First-principles data

Ge1 Sb2 Se1 Te3, Sn_Sb defect (next to 6 Te) in a sheet, 25% Sn-doped by PBE (remark: doubtful) → work function 4.33 eV
S1 Se1 Ti1 (space group P6₃mc, no. 186), two-dimensional (2D) nanosheet, 1-layer by LDA → work function 5.71 eV
rock-salt TiC, (001) facet, thickness t = 17.2 Å by r²SCAN → work function 4.57 eV [lab value: work function 3.8 eV ((001) face, experiment quoted from Oshima et al.)]
ordered Hf₀.₅Zr₀.₅C (space group P4/mmm, no. 123), (110) facet, thickness t = 7.0 Å by r²SCAN → work function 3.73 eV